Simulation summary

GGA-PBE run on Cr2OSe (P-4m2) (remark: not the ground state; doubtful: it includes the strain energy of another functional's geometry) finished: formation energy = -0.5 eV per atom
LDA run on ZnTe (R3m) finished: formation energy = -0.4 eV per atom [measured: ZnTe (F-43m): formation enthalpy -119 kJ/mol, or -0.618 eV per atom (at 298 K)]